{"compound": "Sr2AgO4", "space_group": "I4/mmm, #139", "method": "GGA-PBEsol", "lowest optical-branch frequency at the BZ center (negative for an imaginary mode) [cm⁻¹]": 86.37}
{"compound": "CdGa2S4", "space_group": "P-42m, #111", "method": "GGA-PBEsol", "remark": "without LO-TO splitting", "highest-frequency Γ mode without LO–TO splitting [cm⁻¹]": 344, "experimental value": "CdGa2S4 (I-4): highest zone-centre phonon = 367 cm⁻¹ (infrared reflectivity)"}
{"compound": "RbAgAsCl6", "space_group": "C2, #5", "method": "DFT-LDA", "remark": "doubtful: the average over energy may be far from the value at the Fermi level itself, and can even change the other way", "N(E) within ~0.2 eV of EF [states/eV per atom]": 0.573}
{"compound": "CrB-type YGe", "system": "-0.8% isotropic strain within the (001) plane", "method": "GGA-PBEsol", "lowest optical-branch frequency at the BZ center (negative for an imaginary mode) [cm⁻¹]": 111.4}
{"compound": "Sr2Ag", "space_group": "Pnnm, #58", "system": "2 GPa", "method": "PET-OMat-S (machine-learned potential)", "volume [Å³/atom]": 39.8}
{"compound": "W5Mo4", "space_group": "I4/mmm, #139", "system": "-2% isotropic strain within the (100) plane", "method": "HISS", "computed electronic band gap [eV]": 0.00}
{"compound": "HfTiNbSe6", "space_group": "R3", "method": "rVV10", "volume [Å³/atom]": 23.6}
{"compound": "MnCuP4", "space_group": "P2/m, #10", "method": "TM", "remark": "doubtful: it includes the strain energy of another functional's geometry", "formation energy from the elements [eV/atom]": -0.23}
{"compound": "CuAuC8N6", "space_group": "Cm, #8", "method": "rVV10", "remark": "doubtful: it relaxed to a cell whose proportions differ from the given one's by over 8%", "formation energy from the elements [eV/atom]": 0.40}
{"compound": "Sr2PtAuN", "space_group": "P4/mmm, #123", "method": "DFT-LDA", "N(E) within ~0.2 eV of EF [states/eV per atom]": 0.379}
{"compound": "Ba2Cu", "space_group": "P-3m1, #164", "method": "HISS+SOC", "remark": "without LO-TO splitting", "highest-frequency Γ mode without LO–TO splitting [cm⁻¹]": 103}
{"compound": "Ti3Ru", "space_group": "Fm-3m, #225", "method": "MACE-MPA-0 (machine-learned potential)", "remark": "without LO-TO splitting", "highest-frequency Γ mode without LO–TO splitting [cm⁻¹]": 203}
{"compound": "Ti2PdNiZn2In2", "space_group": "P-4m2, #115", "method": "r2SCAN meta-GGA", "remark": "without LO-TO splitting", "highest-frequency Γ mode without LO–TO splitting [cm⁻¹]": 254}
{"compound": "Ge13C", "space_group": "I-4m2, #119", "system": "-1% isotropic strain within the (001) plane", "method": "GGA-PBEsol", "remark": "without LO-TO splitting", "highest-frequency Γ mode without LO–TO splitting [cm⁻¹]": 458}
{"compound": "TiPt3", "space_group": "I4/mmm", "method": "PBEsol+SOC", "N(E) within ~0.2 eV of EF [states/eV per atom]": 0.635}
{"compound": "GePb2Si2C4Sn", "space_group": "P1", "system": "-1% uniaxial strain along [001]", "method": "OFR2", "computed direct band gap [eV]": 0.548}
{"compound": "Cu4TiSe4", "space_group": "I-42m", "method": "GGA-PBEsol", "C33 [GPa]": 113.1, "C44 [GPa]": 35.45, "isotropic Poisson ratio (VRH)": 0.308, "longitudinal acoustic velocity (polycrystalline average) [km s⁻¹]": 4.506, "polycrystalline shear wave velocity [km s⁻¹]": 2.376, "elastic Debye temperature θD [K]": 295.8}
{"compound": "ZrSiC2", "space_group": "R3m, #160", "method": "HSE06 hybrid DFT", "volume [Å³/atom]": 13.2}
{"compound": "ReNi2", "space_group": "Cmcm", "method": "GGA-PBEsol", "elastic Debye temperature θD [K]": 420.7}
{"compound": "Ag2ZnGeSe4", "space_group": "I-4, #82", "method": "PET-OMAD-S+D3(BJ) (machine-learned potential)", "volume [Å³/atom]": 23.3}
{"compound": "La8AgAuAl2", "space_group": "I4/mmm, #139", "method": "BLYP", "computed electronic band gap [eV]": 0.00}
{"compound": "NiAu2", "space_group": "I4/mmm, #139", "method": "BEEF-vdW", "GH [GPa]": 28.46, "aggregate Young's modulus Y (VRH) [GPa]": 79.53, "C11 [GPa]": 150.7, "C12 [GPa]": 112.9, "C13 [GPa]": 124.2, "C33 [GPa]": 136.2}
{"compound": "Cs2AgIrCl6", "space_group": "P-3m1, #164", "method": "HISS", "computed direct band gap [eV]": 4.278}
{"compound": "Sc2ZnAl", "space_group": "P4/mmm, #123", "system": "+1% isotropic strain within the (110) plane", "method": "HSEsol", "volume [Å³/atom]": 18.8}